First-principles data

Compound; Symmetry; System; Method; Remark; Result; experimental value
AgAu5In4Sb4; P-1; -; r2SCAN meta-GGA; -; E_form -0.1 eV per atom; -
Zn3Hg2Se2Te3; Imm2; -; MACE-MPA-0 (machine-learned potential); -; B0 42 GPa; -
LiScI4; C2/m; -; rVV10; without LO-TO splitting; highest Γ-point phonon frequency 262 1/cm; -
Co2AlSi2; P-3m1; (10-10) surface, 10.1 Å film; GGA-PBEsol; -; γ_surf 2.6 J/m²; -
Na2SnF6; P42/mnm; neutral F interstitial, 36-atom cell; r2SCAN meta-GGA; -; "calculated maximum gap around the Fermi energy 3.755 eV; calculated electronic gap between occupied and empty levels 2.283 eV"; -
La5YIn6; Immm; (001) face, thickness t = 8.2 Å; r2SCAN meta-GGA; -; "average nearest-neighbour interatomic distance 3.342 Å; geometric slab thickness excluding atomic radii 5.841 Å; shortest nearest-neighbor distance 3.285 Å"; -
Zr4CoAg; P4/mmm; -; r2SCAN meta-GGA; -; "density of states within about 0.2 eV of the Fermi energy 0.533 states/eV per atom; spin polarisation near the Fermi level -6.13 %; maximum spin magnetic moment on a single atom 1.390 Bohr magnetons"; -
SrPtSn3; Fmm2; -; r2SCAN meta-GGA; -; B0 70 GPa; -
YPd5Si; P4/mmm; -; GGA-PBEsol; -; density of states within about 0.4 eV of the Fermi energy 0.175 states/eV per atom; -
SnGeSeTe; Pm; sheet, 1 layer; HSE06@PBE; doubtful; VBM depth below vacuum 4.1 eV; -
Sc3CoIn; P63/mmc; nickel incorporated on the cobalt sublattice (Ni_Co), 1 in every 6 substituted; r2SCAN meta-GGA; -; substitution energy E_sub -0.4 eV; -
HfZrSe2Te2; Pm; sheet, 1 layer thick; HSE06+D3(BJ); -; calculated VBM–CBM gap 0.4 eV; -
LaScNiS3; P21/m; (010) surface, 3.7 Å film; r2SCAN meta-GGA; -; "average nearest-neighbour interatomic distance 2.367 Å; geometric slab thickness excluding atomic radii 3.045 Å; shortest nearest-neighbor distance 2.216 Å"; -
chalcopyrite AgAlSe2; I-42d; -; GGA-PBEsol; -; volume per atom 24 Å³/atom; volume = 23.83 Å³/atom (diffraction)
Fe2IrAl3; P4/mmm; -; GGA-PBEsol; -; "density of states within about 0.2 eV of the Fermi energy 0.682 states/eV per atom; spin polarisation near the Fermi level -63.76 %; maximum spin magnetic moment on a single atom 0.641 Bohr magnetons"; -
orthorhombic SiAs2; -; sheet, number of layers: 2; DFT-LDA; -; calculated smallest direct gap 1.221 eV; -
SrSn2Te3; C2/m; sulfur incorporated on the tellurium sublattice (S_Te) (site 1 of 2), 1 in every 15 substituted; HISS; doubtful: the cells may differ in a second way, such as a distortion that only some of them made, so their differences needn't come from the stated change; "calculated maximum gap around the Fermi energy 1.577 eV; calculated electronic gap between occupied and empty levels 1.577 eV"; -
Zr4P3S; R-3m; neutral sulfur vacancy (V_S), relative to the pure elements, supercell of 32 atoms; GGA-PBEsol; -; formation energy E_f 2.8 eV; -
SrLa3Al8; P3m1; gallium incorporated on the aluminum sublattice (Ga_Al) (site 1 of 4), 1 in every 24 substituted; PET-OMAD-S (machine-learned potential); -; substitution energy E_sub -0.2 eV; -
Y2ScZn; P4mm; (110) face, thickness t = 7.3 Å; HISS; doubtful: it includes the strain energy of another functional's geometry; γ_surf 1.1 J/m²; -
Pd9NiSn2; P4/mmm; lead incorporated on the tin sublattice (Pb_Sn), 1 in every 4 substituted; WC; doubtful: the cells may be in different spin or electronic states, so their differences needn't come from the stated change; total magnetization of the cell 2.322 Bohr magnetons; -
wurtzite-derived beta-CuGaO2; -; -; HSEsol; -; "calculated maximum gap around the Fermi energy 0.999 eV; calculated electronic gap between occupied and empty levels 0.999 eV"; band gap = 1.47 eV (powder, diffuse reflectance absorption edge)
Mg6SeS2Te3; P31m; -; r2SCAN meta-GGA; -; E_form -1.3 eV per atom; -
As2SSe2; R-3m; neutral As-on-S antisite, 35-atom cell, from the pure elements; r²SCAN+D4; doubtful: it includes the strain energy of another functional's geometry; formation energy E_f 1.0 eV; -
LaIrAl3; I4mm; (100) face, thickness t = 6.4 Å; GGA-PBEsol; -; γ_surf 1.5 J/m²; -
Nb8As3P5; Cmm2; neutral P vacancy (site 1 of 3), 32-atom cell; r2SCAN meta-GGA; -; density of states within about 0.4 eV of the Fermi energy 0.347 states/eV per atom; -
Mg2Cd3Zn3S8; Pm; neutral fluorine at an interstitial site (F_i), relative to the pure elements, supercell of 32 atoms; SevenNet-0 (machine-learned potential); -; formation energy E_f -2.8 eV; -
BaAuGa2; R-3m; -; r2SCAN meta-GGA; -; E_form -0.6 eV per atom; -
GaAlAsSb; Pmc21; (010) surface, 7.2 Å film; GGA-PBEsol; -; electron affinity χ 4.2 eV; -
Ga2PAs; P21/m; -; GGA-PBEsol; -; E_form -0.2 eV per atom; -
Ge2Si3; C2/c; (110) surface, 9.4 Å film, hydrogen-capped; HSE06 hybrid DFT; -; VBM depth below vacuum 5.1 eV; -
MnReAu2Ga4; C2/m; -; MACE-MPA-0 (machine-learned potential); -; E_form -0.1 eV per atom; -